Simulation summary

ErBr₃ (erbium bromide) [R3̄, No. 148]
functional: optB86b-vdW
formation energy: -1.90 eV per atom
observed: formation enthalpy -835.9 kJ/mol, or -2.166 eV/atom (powder, 298.15 K, solution calorimetry in HCl)